monoclinic KO3Cl (space group P21/m) by DFT-r2SCAN → volume per atom 17 A^3/atom [observed: volume = 17.05 Å³/atom (diffraction)]
B1 ScS by optB88-vdW → volume per atom 18 A^3/atom [observed: volume = 17.23 Å³/atom (diffraction)]
NiAs-type SnCu by SevenNet-0 (machine-learned potential) → volume per atom 19 A^3/atom [observed: volume = 19.33 Å³/atom (diffraction)]
HfZrBr$_7$Cl (space group P1, No. 1) by PBE+D3(BJ) → volume per atom 32 A^3/atom
BaNCSCl (space group P21/m) by DFT (LDA) → volume per atom 21 A^3/atom [observed: volume = 23.32 Å³/atom (diffraction)]
NbVO$_4$ (space group F222, No. 22) by SevenNet-l3i5 (machine-learned potential) → volume per atom 13 A^3/atom
Ta$_2$WSi$_6$ (space group C222, No. 21) by DFT-PBEsol → volume per atom 14 A^3/atom
Sc2In2GaN5 (space group Cm) by DFT-PBEsol → volume per atom 11 A^3/atom
defect chalcopyrite ZnIn$_2$Se$_4$ by DFT-PBE → volume per atom 28 A^3/atom [observed: volume = 26.60 Å³/atom (diffraction)]
Al$_3$InN$_4$ (space group P-43m, No. 215) by DFT-PBEsol → volume per atom 12 A^3/atom
CrTaO$_4$ (space group Cmmm, No. 65) by PET-OMat-S (machine-learned potential) → volume per atom 11 A^3/atom
wakefieldite (YVO$_4$) by PET-MAD-S 1.6 (machine-learned potential) → volume per atom 13 A^3/atom [observed: volume = 13.28 Å³/atom (diffraction)]